First-principles data

D022 NbAl3 [I4/mmm], +0.75% biaxial strain in the (001) plane | MS2 | volume 16 Å^3/atom
KBrF4 [I4/mcm] | PET-MAD-S 1.6 (machine-learned potential) | volume 17 Å^3/atom; vs experiment: volume = 17.61 Å³/atom (diffraction)
GaInN2 [P-4m2] | RPBE | volume 14 Å^3/atom
sulvanite-type TaCu3S4 | PBE | volume 21 Å^3/atom
AlIn3N4 [P3m1] | GFN1-xTB (tight binding) | volume 16 Å^3/atom
W4S5Se3 [P3m1], (0001) plane strained biaxially by -2% | PBE+D3(BJ) | volume 18 Å^3/atom
α-Ge3N4, (0001) plane strained biaxially by -2.4% | PET-OMAD-S (machine-learned potential) | volume 12 Å^3/atom
NiMnK2O3 [P212121] | PBE+U | volume 16 Å^3/atom
Pd [Fm-3m], +0.5% uniaxial strain along [111] | PET-OMAD-S (machine-learned potential) | volume 15 Å^3/atom; vs experiment: unstrained Pd (Fm-3m): volume = 14.75 Å³/atom (diffraction)
MoSeTe [P-6m2] | r2SCAN+D3(BJ) | volume 23 Å^3/atom
ZrNF [F-43m], +0.5% [001] uniaxial strain | PBEsol | volume 11 Å^3/atom
TiNbHf2O8 [P-42m], (001) plane strained biaxially by +1.5% | PBEsol (remark: doubtful: the cells may be in different spin or electronic states, so their differences needn't come from the stated change) | volume 11 Å^3/atom
TaP [P63/mmc], under 2.5 GPa | PBEsol | volume 15 Å^3/atom
AlGaN2 [P3m1], (0001) plane strained biaxially by +2.4% | PET-OMat-S (machine-learned potential) | volume 12 Å^3/atom
auricupride (Cu3Au), +1% [001] uniaxial strain | AM05 | volume 13 Å^3/atom; vs experiment: unstrained Cu3Au (Pm-3m): volume = 13.08 Å³/atom (diffraction)
WTiO5 [Pmn21] | r2SCAN | volume 13 Å^3/atom
CrTiZrN3 [Imm2], -2% biaxial strain in the (001) plane | PBE | volume 10 Å^3/atom
CoFe2Si [P4/mmm] | PET-OMat-S (machine-learned potential) | volume 11 Å^3/atom
Bi2MnO6 [P42/mnm] | PBE+U | volume 14 Å^3/atom
CuPt-ordered In2PAs [R3m] | PBE | volume 28 Å^3/atom
Ag3Ta [Pm-3m], +3% [111] uniaxial strain | PET-OMat-S (machine-learned potential) | volume 18 Å^3/atom
GdAu3Al7 [R-3c] | MACE-MPA-0 (machine-learned potential) | volume 18 Å^3/atom; vs experiment: volume = 17.76 Å³/atom (diffraction)
NbTi2N3 [P-3m1], -1.5% [0001] uniaxial strain | PET-OMat-S (machine-learned potential) | volume 10 Å^3/atom
YBaAs [I4/mmm], (110) plane strained biaxially by +2% | PBE | volume 30 Å^3/atom
Sn2CdZnO6 [Cm] | PBE | volume 14 Å^3/atom
Cu2Ir [P-3m1] | PBEsol | volume 12 Å^3/atom
gallite (GaCuS2) | PBE | volume 19 Å^3/atom; vs experiment: volume = 18.72 Å³/atom (diffraction)
MgAgAs-type PtTiGe | PBE | volume 18 Å^3/atom
Ge2ZrTiO6 [P4/mmm], under 2 GPa | SevenNet-0 (machine-learned potential) | volume 13 Å^3/atom
SnRuBa2O6 [P4/mmm] | PBE (remark: doubtful) | volume 14 Å^3/atom
AuPd [R-3m] | PET-MAD-S 1.6 (machine-learned potential) | volume 16 Å^3/atom
rock-salt TaC | PW91 | volume 11 Å^3/atom; vs experiment: volume = 11.04 Å³/atom (diffraction)